Compound	Space group	Case	Theory	Remark	Result	experiment
Sn$_{3}$Pb$_{3}$Si$_{4}$Ge$_{2}$	Cm	-	LDA	-	shear sound speed (polycrystalline) 2.404 km/s; Debye temperature Θ$_{D}$ from the average sound velocity 264.6 K	-
ordered Sr$_{2}$MgSb$_{1.5}$As$_{0.5}$	Cm	-	HSE12s+SOC	-	calculated electronic band gap 1.25 eV	-
MgGa2Se4	I-4	-	GGA-PBEsol	-	mass density 4.561 g cm⁻³; mean nearest-neighbour distance 2.443 Å; lattice constant a 5.706 Å; c-axis length 10.73 Å; average distance between Se and its 3 nearest neighbours 2.474 Å	a = 5.7, c = 10.726 Å (defect chalcopyrite-like, tetragonal, single crystal, 300 K, single-crystal XRD)
ordered MgMnSi$_{0.75}$Ge$_{0.25}$	I4mm	+1.5% uniaxial strain parallel to [110]	r2SCAN+rVV10	not the ground state; doubtful: the cells may be in different spin or electronic states, so their differences needn't come from the stated change	volume 16.2 A^3/atom	-
Cs$_{2}$GaScO$_{4}$	P2/m	-	MACE-MPA-0 (machine-learned potential)	-	arithmetic mean of the Voigt and Reuss shear moduli 32.92 GPa; modulus of elasticity (Hill average) 88.38 GPa; Poisson's ratio (Voigt–Reuss–Hill average) 0.342; isotropic aggregate V$_{P}$ 4.887 km/s; shear sound speed (polycrystalline) 2.392 km/s; Debye temperature Θ$_{D}$ from the average sound velocity 317.2 K	-
α-Ti	P63/mmc	-	vdW-DF3-opt2	-	volume 16.9 A^3/atom	volume 17.66 Å³/atom (diffraction)
Rb$_{5}$NaSOTe	P4mm	-	r2SCAN+D3(BJ)-ATM	-	average ε$_{∞}$ 2.970; isotropically averaged refractive index n(λ → ∞) 1.723	-
Mg2CdO3	Cmcm	-	N12-SX	-	calculated electronic band gap 2.57 eV	-